We ran PBEsol on Ge2Se3Sn in No. 156 (remark: doubtful) and found that its polycrystalline shear modulus in the Voigt-Reuss-Hill approximation is 31.77 GPa, its E_VRH is 78.54 GPa, its elastic tensor component C11 is 109.5 GPa, its elastic tensor component C12 is 24.62 GPa, its elastic tensor component C13 is 33.78 GPa and its elastic tensor component C33 is 58.19 GPa. We ran MACE-MPA-0+D3(BJ) (machine-learned potential) on In4SSe2Te in No. 156 and found that its polycrystalline shear modulus in the Voigt-Reuss-Hill approximation is 12.19 GPa, its E_VRH is 31.51 GPa, its elastic tensor component C11 is 57.20 GPa, its elastic tensor component C12 is 21.96 GPa, its elastic tensor component C13 is 11.67 GPa and its elastic tensor component C33 is 34.03 GPa. When wurtzite beryllium telluride is calculated with GFN1-xTB (tight binding), the polycrystalline shear modulus in the Voigt-Reuss-Hill approximation is 59.06 GPa, the E_VRH is 144.8 GPa, the elastic tensor component C11 is 172.7 GPa, the elastic tensor component C12 is 53.41 GPa, the elastic tensor component C13 is 35.13 GPa and the elastic tensor component C33 is 201.5 GPa. When Ba2O9SrZr3 in No. 123 is calculated with SevenNet-l3i5 (machine-learned potential), the polycrystalline shear modulus in the Voigt-Reuss-Hill approximation is 86.48 GPa, the E_VRH is 217.6 GPa, the elastic tensor component C11 is 297.0 GPa, the elastic tensor component C12 is 77.55 GPa, the elastic tensor component C13 is 76.11 GPa and the elastic tensor component C33 is 296.9 GPa. When rhombohedral boron nitride is calculated with rev-vdW-DF2, the polycrystalline shear modulus in the Voigt-Reuss-Hill approximation is 96.54 GPa, the E_VRH is 235.5 GPa, the elastic tensor component C11 is 891.7 GPa, the elastic tensor component C12 is 198.7 GPa and the elastic tensor component C13 is -0.38 GPa. In the lab, BN (cubic, F-43m) shows a shear modulus of 409 GPa (isotropic average). In the lab, BN (hexagonal, P63/mmc) shows a Young's modulus of 85.22 GPa (ceramic, 297 K, hot-pressed, 97% BN, parallel to molding pressure). When AlAu3 in No. 221 is calculated with EAM (force field), the polycrystalline shear modulus in the Voigt-Reuss-Hill approximation is 26.21 GPa, the E_VRH is 73.85 GPa, the elastic tensor component C11 is 156.4 GPa, the elastic tensor component C12 is 124.8 GPa, the elastic tensor component C44 is 36.76 GPa and the Poisson's ratio (Hill) is 0.409. We ran PET-OMAD-S (machine-learned potential) on PtSe8Sn2Zr in No. 12 and found that its polycrystalline shear modulus in the Voigt-Reuss-Hill approximation is 19.62 GPa, its E_VRH is 48.43 GPa, its Poisson's ratio (Hill) is 0.234, its longitudinal sound speed in the polycrystalline material is 2.966 km/s, its speed of sound (shear waves, polycrystal) is 1.747 km/s and its Debye temperature from elastic constants is 197.5 K. We ran MACE-MPA-0 (machine-learned potential) on beta-SrSi2 in I41/amd and found that its polycrystalline shear modulus in the Voigt-Reuss-Hill approximation is 32.35 GPa and its E_VRH is 81.91 GPa. When CoIrNiSi6 in No. 107 is calculated with SevenNet-l3i5 (machine-learned potential), the polycrystalline shear modulus in the Voigt-Reuss-Hill approximation is 33.56 GPa, the E_VRH is 94.35 GPa, the elastic tensor component C11 is 209.2 GPa, the elastic tensor component C12 is 120.9 GPa, the elastic tensor component C13 is 162.6 GPa and the elastic tensor component C33 is 214.1 GPa. When Al2BGaSb4 in No. 156 is calculated with SevenNet-0 (machine-learned potential), the polycrystalline shear modulus in the Voigt-Reuss-Hill approximation is 14.31 GPa, the E_VRH is 38.98 GPa, the elastic tensor component C11 is 61.42 GPa, the elastic tensor component C12 is 35.77 GPa, the elastic tensor component C13 is 34.69 GPa and the elastic tensor component C33 is 100.8 GPa. We ran PET-OMat-S (machine-learned potential) on La3FeAl2O9 in P4/mmm and found that its polycrystalline shear modulus in the Voigt-Reuss-Hill approximation is 114.6 GPa, its E_VRH is 276.6 GPa, its elastic tensor component C11 is 287.1 GPa, its elastic tensor component C12 is 93.52 GPa, its elastic tensor component C13 is 89.08 GPa and its elastic tensor component C33 is 296.0 GPa. We ran GFN1-xTB (tight binding) on Co2GeNi2Si3 in No. 6 and found that its polycrystalline shear modulus in the Voigt-Reuss-Hill approximation is 49.63 GPa, its E_VRH is 131.5 GPa, its Poisson's ratio (Hill) is 0.325, its longitudinal sound speed in the polycrystalline material is 5.516 km/s, its speed of sound (shear waves, polycrystal) is 2.807 km/s and its Debye temperature from elastic constants is 399.1 K. We ran PBEsol on F4MgMn in No. 65 and found that its polycrystalline shear modulus in the Voigt-Reuss-Hill approximation is 36.32 GPa, its E_VRH is 97.05 GPa, its maximum site-projected spin moment is 4.566 μ_B, its Poisson's ratio (Hill) is 0.336, its longitudinal sound speed in the polycrystalline material is 6.398 km/s and its speed of sound (shear waves, polycrystal) is 3.180 km/s. We ran PET-MAD-S 1.6 (machine-learned potential) on In2AsBi in P-4m2 and found that its polycrystalline shear modulus in the Voigt-Reuss-Hill approximation is 17.62 GPa, its E_VRH is 47.69 GPa, its elastic tensor component C11 is 83.27 GPa, its elastic tensor component C12 is 51.02 GPa, its elastic tensor component C13 is 39.99 GPa and its elastic tensor component C33 is 65.85 GPa. We ran GFN1-xTB (tight binding) on HfS8Ti3 in No. 115 and found that its polycrystalline shear modulus in the Voigt-Reuss-Hill approximation is 28.43 GPa, its E_VRH is 77.16 GPa, its elastic tensor component C11 is 135.8 GPa, its elastic tensor component C12 is 88.44 GPa, its elastic tensor component C13 is 52.65 GPa and its elastic tensor component C33 is 151.1 GPa. When Al4NbTi in No. 38 is calculated with PET-OMAD-S (machine-learned potential), the polycrystalline shear modulus in the Voigt-Reuss-Hill approximation is 71.00 GPa and the E_VRH is 175.1 GPa. We ran PET-OMAD-S (machine-learned potential) on MgHfBi2 in R-3m and found that its polycrystalline shear modulus in the Voigt-Reuss-Hill approximation is 21.65 GPa, its E_VRH is 57.61 GPa, its elastic tensor component C11 is 85.38 GPa, its elastic tensor component C12 is 33.02 GPa, its elastic tensor component C13 is 48.97 GPa and its elastic tensor component C33 is 79.36 GPa. We ran PBE on Si3Sn in No. 115 and found that its polycrystalline shear modulus in the Voigt-Reuss-Hill approximation is 46.97 GPa, its E_VRH is 115.2 GPa, its elastic tensor component C11 is 139.6 GPa, its elastic tensor component C12 is 23.95 GPa and its elastic tensor component C13 is 46.34 GPa. When Al2InN3 in No. 156 is calculated with MACE-MPA-0 (machine-learned potential), the polycrystalline shear modulus in the Voigt-Reuss-Hill approximation is 87.03 GPa, the E_VRH is 224.3 GPa, the elastic tensor component C11 is 317.4 GPa, the elastic tensor component C12 is 112.0 GPa, the elastic tensor component C13 is 89.84 GPa and the elastic tensor component C33 is 375.8 GPa. We ran r²SCAN on clausthalite (lead(II) selenide) and found that its polycrystalline shear modulus in the Voigt-Reuss-Hill approximation is 30.51 GPa, its E_VRH is 76.97 GPa, its elastic tensor component C11 is 134.0 GPa, its elastic tensor component C12 is 13.65 GPa and its elastic tensor component C44 is 18.66 GPa. Experimentally, it has a shear modulus of 25.3 GPa (rock salt, ultrasonic sound velocity), a Young's modulus of 66.9 GPa (clausthalite), a C11 of 123.7 GPa (rock salt, 298 K), a C12 of 19.3 GPa (300 K) and a C44 of 16.42 GPa (rock salt, 195.8 K). When AsIn2N in No. 115 is calculated with LDA, the polycrystalline shear modulus in the Voigt-Reuss-Hill approximation is 26.92 GPa, the E_VRH is 73.26 GPa, the elastic tensor component C11 is 119.4 GPa, the elastic tensor component C12 is 71.00 GPa, the elastic tensor component C13 is 74.61 GPa and the elastic tensor component C33 is 109.8 GPa. When YSc2In3N6 in Imm2 is calculated with PET-OMAD-S (machine-learned potential), the polycrystalline shear modulus in the Voigt-Reuss-Hill approximation is 107.5 GPa, the E_VRH is 268.1 GPa, the ω_max(Γ) of the simulation cell is 592.8 cm^-1, the energy measured from that of the P4mm ordering with an unlike-pair fraction of 40% is 0.401 meV/atom, the Poisson's ratio (Hill) is 0.248 and the longitudinal sound speed in the polycrystalline material is 6.885 km/s. We ran PET-OMat-S (machine-learned potential) on NbTa in No. 221 and found that its polycrystalline shear modulus in the Voigt-Reuss-Hill approximation is 18.18 GPa, its E_VRH is 52.74 GPa, its elastic tensor component C11 is 225.3 GPa, its elastic tensor component C12 is 152.9 GPa, its elastic tensor component C44 is 11.02 GPa and its Poisson's ratio (Hill) is 0.450. When Co3GeIrSi3 in No. 146 is calculated with PBEsol (remark: doubtful), the polycrystalline shear modulus in the Voigt-Reuss-Hill approximation is 99.12 GPa, the E_VRH is 260.6 GPa, the elastic tensor component C11 is 358.6 GPa, the elastic tensor component C12 is 167.6 GPa, the elastic tensor component C13 is 164.6 GPa and the elastic tensor component C33 is 402.5 GPa.